First-principles data

r2SCAN predicts that Cs2LiRuC6N6 in Fm-3m has an atomic volume of 19.2 Å³/atom.

PBEsol gives RuSn2 in I4/mcm (-1.6% uniaxial strain along [100]) an atomic volume of 19.1 Å³/atom. In experiments on unstrained RuSn2 (I4/mcm), the volume is 19.37 Å³/atom (diffraction).

EAM (force field) gives Co6CuAg in Pmm2 (at 10 GPa) an atomic volume of 11.4 Å³/atom.

rev-vdW-DF2 predicts that InSbSe in No. 8 has an atomic volume of 33.6 Å³/atom.

PET-MAD-S 1.6 (machine-learned potential) predicts that Ta2Pt3 in No. 71 has an atomic volume of 16.0 Å³/atom.

MACE-MPA-0 (machine-learned potential) gives MgCdZn4P4 in No. 12 an atomic volume of 18.5 Å³/atom.

SCAN predicts that Hf2Pt3Si4 in No. 164 has an atomic volume of 17.5 Å³/atom.

SevenNet-l3i5 (machine-learned potential) gives Ti4Mo3 in No. 12 (biaxially strained by +1.5% in the (100) plane) an atomic volume of 16.2 Å³/atom.

LDA predicts that HfMo2SnS8 in No. 10 (pressure: 4 GPa) has an atomic volume of 17.5 Å³/atom.

r2SCAN gives Pd9InSn2 in No. 123 an atomic volume of 16.1 Å³/atom.

PET-OMAD-S (machine-learned potential) predicts that K4CuAgSbBi in No. 8 (uniaxial [001] strain of +0.5%) has an atomic volume of 33.1 Å³/atom.

PBEsol predicts that Pt5InGe in No. 123 has an atomic volume of 16.1 Å³/atom.

LDA predicts that Sc2SbSe in No. 166 has an atomic volume of 21.5 Å³/atom.

r2SCAN gives Cr2GaN in No. 160 (ferromagnetic configuration) (remark: doubtful) an atomic volume of 11.7 Å³/atom.

HSE06+D3 gives C5H8Se3 in No. 15 an atomic volume of 13.5 Å³/atom.

r2SCAN predicts that Si2Te3 (disilicon tritelluride) in No. 1 has an atomic volume of 28.6 Å³/atom.

PET-OMAD-S (machine-learned potential) predicts that CaPtO3 in No. 186 has an atomic volume of 14.2 Å³/atom. Measurements on CaPtO3 (Cmcm) find a volume of 11.40 Å³/atom (diffraction).

HSE06 gives Ba3Zn2Ge2 in No. 71 an atomic volume of 31.5 Å³/atom.

r2SCAN predicts that CoCu in No. 221 (pressure: 10 GPa) has an atomic volume of 10.6 Å³/atom.

r2SCAN predicts that V2Pt3Zn in No. 123 (biaxially strained by -0.8% in the (110) plane) has an atomic volume of 14.0 Å³/atom.

HSE06 predicts that Ta3Sn in No. 223 has an atomic volume of 18.5 Å³/atom. In experiments on it, the volume is 18.36 Å³/atom (diffraction).

PBEsol gives CuInSe2 (copper indium diselenide) in No. 12 (P2/m ordering, 50% unlike pairs) an atomic volume of 19.6 Å³/atom. As measured, CuInSe2 (I-42d) has a volume of 24.30 Å³/atom (293 K, diffraction).

r2SCAN predicts that BaAuCu2 in No. 166 has an atomic volume of 23.1 Å³/atom.

PBEsol predicts that Rb2SrCdP2 in P-4m2 has an atomic volume of 30.6 Å³/atom.